Computed values

The (001) surface of Ge (P43212) (8.8 Å film, hydrogen-capped) was studied in HSE06@PBE, where its electron affinity equals 3.4 eV.
Within mBJ, an In_Pb center in altaite (lead telluride) (substituted fraction x = 1/16) (remark: doubtful) is found to have a net spin moment of the cell of 0.500 μB and a largest spin moment on one atom of 0.117 μB.
Within HSE06@PBE, a (11-20)-oriented surface of Al2CTe (R3m) (9.2 Å slab) is found to have a calculated band gap of 1.2 eV.
Within PBE0@PBE, KNbO2S (P4mm) is found to have a calculated widest gap near the Fermi level of 3.762 eV and a calculated gap between filled and empty levels of 3.762 eV.
A neutral v_Mo center in α-molybdenum digermanide (supercell size: 24 atoms) was studied in DFT-PBE, where its mean outward shift of the defect site's first shell of neighbours equals -0.026 Å and its largest shift of a host atom equals 0.276 Å.
Within DFT (LDA), LiCuZr4Sb6 (I-42m) is found to have a density of states within about 0.4 eV of the Fermi level of 0.542 states/eV per atom.
A neutral v_Cu center in PtNiCuAl2 (P3m1) (supercell size: 30 atoms) was studied in DFT-PBEsol, where its density of states within about 0.4 eV of the Fermi level equals 0.460 states/eV per atom.
Within MACE-MPA-0 (machine-learned potential), KSbS2 (C2/c) is found to have a formation energy of -0.8 eV/atom.
The (11-20) surface of R8 Sn (R-3) (12.7 Å film, hydrogen-capped) was studied in DFT-PBEsol, where its distance between the film's outermost nuclei other than H equals 11.23 Å and its shortest distance between two atoms other than H equals 2.809 Å.
WMoSe4 (P-6m2) was studied in PBE+D3(BJ), where its calculated widest gap near the Fermi level equals 0.785 eV and its calculated gap between filled and empty levels equals 0.785 eV. When Mo0.5W0.5Se2 (monolayer, P63/mmc) is measured, the optical gap is 1.57 eV (monolayer, 300 K, photoluminescence).
Within PBE0@PBE, a sheet of 3R-MoSe2 (R3m) (1 layer) is found to have an ionization potential of 5.8 eV.
A neutral H_i center in layered LCO (R-3m) (28-atom supercell at +2% (0001) epitaxial strain) was studied in DFT-PBE, where its net spin moment of the cell equals 3 μB and its largest spin moment on one atom equals 2.421 μB.
Within optB88-vdW, a neutral Co-on-Au antisite in Zr4CoAu (I422) (24-atom cell) is found to have a density of states within about 0.4 eV of the Fermi level of 1.321 states/eV per atom.
A sheet of CuI (P3m1) (4 layers) was studied in r2SCAN+rVV10 (remark: doubtful), where its electron affinity equals 2.9 eV. Experiment gives CuI (F-43m) an electron affinity of 3 eV.
Within revPBE, a neutral v_Si center (site 3 of 6) in GeSi6C6Sn (Cm) (pure-element reservoirs, 42-atom supercell) (remark: doubtful: it includes the strain energy of another functional's geometry) is found to have a formation energy of 5.8 eV.
A sheet of vulcanite (CuTe) (Pmmn) (3 layers) was studied in PBE+D3(BJ), where its cleavage energy equals 0.6 J/m2.